Calculated properties

formula, symmetry, measured, functional, remark, result
ZrSiO4, I41/amd, "C44 113.6 GPa (ultrasonic pulse superposition and phase comparison), Poisson's ratio 0.25 (zircon, 298 K), longitudinal speed of sound 8.935 km/s (zircon, single crystal, 298 K, Hill average from single-crystal elastic constants, ultrasonic pulse), transverse speed of sound 4.828 km/s (zircon, single crystal, 298 K, Hill average from single-crystal elastic constants, ultrasonic pulse), Debye temperature 718 K (single crystal, from elastic constants, mean sound speed from measured single-crystal elastic constants)", DFT-PBEsol, -, C44 103.9 GPa; ν (Hill average) 0.300; longitudinal wave velocity of the polycrystalline aggregate 8.752 km/s; vt (polycrystal) 4.675 km/s; elastic Debye temperature θD 700.9 K
trigonal Pt2Zn2Ge, "P-3m1, No. 164", -, SevenNet-0 (machine-learned potential), -, C44 32.27 GPa; ν (Hill average) 0.418; longitudinal wave velocity of the polycrystalline aggregate 3.774 km/s; vt (polycrystal) 1.416 km/s; elastic Debye temperature θD 186.0 K
Ba2AuP, Fm-3m, -, DFT-PBEsol, -, C44 22.20 GPa; ν (Hill average) 0.260; longitudinal wave velocity of the polycrystalline aggregate 3.276 km/s; vt (polycrystal) 1.865 km/s; elastic Debye temperature θD 201.1 K
rhombohedral Cd5SSeTe3, "R3m, No. 160", -, MACE-MPA-0 (machine-learned potential), -, C44 10.55 GPa; ν (Hill average) 0.343; longitudinal wave velocity of the polycrystalline aggregate 3.198 km/s; vt (polycrystal) 1.562 km/s; elastic Debye temperature θD 162.4 K
tetragonal Ti3WAu2, "P4/mmm, No. 123", -, MACE-MPA-0 (machine-learned potential), -, C44 70.35 GPa; ν (Hill average) 0.337; longitudinal wave velocity of the polycrystalline aggregate 4.292 km/s; vt (polycrystal) 2.127 km/s; elastic Debye temperature θD 276.3 K
tetragonal SrCaRh2Ge2, "P4mm, No. 99", -, PET-OMat-S (machine-learned potential), -, C44 31.80 GPa; ν (Hill average) 0.221; longitudinal wave velocity of the polycrystalline aggregate 3.902 km/s; vt (polycrystal) 2.336 km/s; elastic Debye temperature θD 273.7 K
tetragonal MgSnZn2Te4, "I-4, No. 82", -, DFT-PBEsol, -, C44 -4.89 GPa
Tl3BiTe4, I4/mmm, -, PET-OMat-S (machine-learned potential), -, C44 5.12 GPa; ν (Hill average) 0.340; longitudinal wave velocity of the polycrystalline aggregate 2.306 km/s; vt (polycrystal) 1.137 km/s; elastic Debye temperature θD 116.8 K
tetragonal AgRu7, "P4/mmm, No. 123", -, GFN1-xTB (tight binding), -, C44 80.28 GPa; ν (Hill average) 0.279; longitudinal wave velocity of the polycrystalline aggregate 5.051 km/s; vt (polycrystal) 2.798 km/s; elastic Debye temperature θD 378.8 K
trigonal Cd4S3Te, "P3m1, No. 156", -, PET-OMAD-S (machine-learned potential), -, C44 13.43 GPa; ν (Hill average) 0.367; longitudinal wave velocity of the polycrystalline aggregate 3.759 km/s; vt (polycrystal) 1.722 km/s; elastic Debye temperature θD 192.9 K
Ba2CN2F2, P-3m1, -, PET-MAD-S 1.6 (machine-learned potential), -, C44 3.94 GPa; ν (Hill average) 0.404
ZrTaFeAl3, R3m, -, EAM (force field), doubtful: it relaxed to a cell whose proportions differ from the given one's by over 8%, C44 40.12 GPa; ν (Hill average) 0.350; longitudinal wave velocity of the polycrystalline aggregate 5.340 km/s; vt (polycrystal) 2.565 km/s; elastic Debye temperature θD 337.4 K
tetragonal W8SiGe3, "P422, No. 89", -, MACE-MPA-0 (machine-learned potential), -, C44 111.8 GPa; ν (Hill average) 0.367; longitudinal wave velocity of the polycrystalline aggregate 5.397 km/s; vt (polycrystal) 2.474 km/s; elastic Debye temperature θD 338.6 K
tetragonal Li2InAlS4, "I-4, No. 82", -, MACE-MPA-0 (machine-learned potential), -, C44 33.41 GPa; highest phonon frequency at q = 0 for the cell used in the calculation 404.9 1/cm; ν (Hill average) 0.283; longitudinal wave velocity of the polycrystalline aggregate 5.151 km/s; vt (polycrystal) 2.832 km/s; elastic Debye temperature θD 336.7 K
rhombohedral Cd5S2Se2Te, "R3m, No. 160", -, PET-MAD-S 1.6 (machine-learned potential), -, C44 13.89 GPa; ν (Hill average) 0.355; longitudinal wave velocity of the polycrystalline aggregate 3.646 km/s; vt (polycrystal) 1.730 km/s; elastic Debye temperature θD 189.7 K
tetragonal LiLa2CuO2S2, "P-4m2, No. 115", -, SevenNet-0 (machine-learned potential), -, C44 32.75 GPa; ν (Hill average) 0.287; longitudinal wave velocity of the polycrystalline aggregate 4.830 km/s; vt (polycrystal) 2.642 km/s; elastic Debye temperature θD 339.1 K
trigonal RbScGeBr6, "P312, No. 149", -, PET-OMat-S (machine-learned potential), -, C44 4.35 GPa; highest phonon frequency at q = 0 for the cell used in the calculation 240.5 1/cm; ν (Hill average) 0.328; longitudinal wave velocity of the polycrystalline aggregate 2.316 km/s; vt (polycrystal) 1.171 km/s; elastic Debye temperature θD 116.2 K
tetragonal ZrAlGa2, "P4/mmm, No. 123", -, SevenNet-l3i5 (machine-learned potential), -, C44 13.47 GPa; ν (Hill average) 0.428; longitudinal wave velocity of the polycrystalline aggregate 4.326 km/s; vt (polycrystal) 1.531 km/s; elastic Debye temperature θD 200.3 K
rhombohedral Sr2Pt3Sn, "R-3m, No. 166", -, PET-OMat-S (machine-learned potential), -, C44 27.62 GPa; ν (Hill average) 0.318; longitudinal wave velocity of the polycrystalline aggregate 3.636 km/s; vt (polycrystal) 1.877 km/s; elastic Debye temperature θD 223.6 K
hexagonal TaAuAl, "P6_3/mmc, No. 194", -, SevenNet-l3i5 (machine-learned potential), -, C44 47.00 GPa; ν (Hill average) 0.404; longitudinal wave velocity of the polycrystalline aggregate 4.205 km/s; vt (polycrystal) 1.688 km/s; elastic Debye temperature θD 222.2 K
SrAu2Zn2, I4/mmm, -, MACE-MPA-0 (machine-learned potential), -, C44 20.72 GPa; ν (Hill average) 0.380; longitudinal wave velocity of the polycrystalline aggregate 2.906 km/s; vt (polycrystal) 1.278 km/s; elastic Debye temperature θD 153.1 K
rhombohedral Hg5Se2Te3, "R3m, No. 160", -, DFT (LDA), -, C44 12.41 GPa; ν (Hill average) 0.369; longitudinal wave velocity of the polycrystalline aggregate 2.903 km/s; vt (polycrystal) 1.324 km/s; elastic Debye temperature θD 140.6 K
rhombohedral Cd2Zn5S5Te2, "R3m, No. 160", -, PET-OMat-S (machine-learned potential), -, C44 20.05 GPa; ν (Hill average) 0.312; longitudinal wave velocity of the polycrystalline aggregate 4.223 km/s; vt (polycrystal) 2.207 km/s; elastic Debye temperature θD 253.2 K
trigonal Ca2CuZn6, "P-3m1, No. 164", -, DFT-PBEsol, -, C44 26.00 GPa; ν (Hill average) 0.391; longitudinal wave velocity of the polycrystalline aggregate 3.879 km/s; vt (polycrystal) 1.643 km/s; elastic Debye temperature θD 213.2 K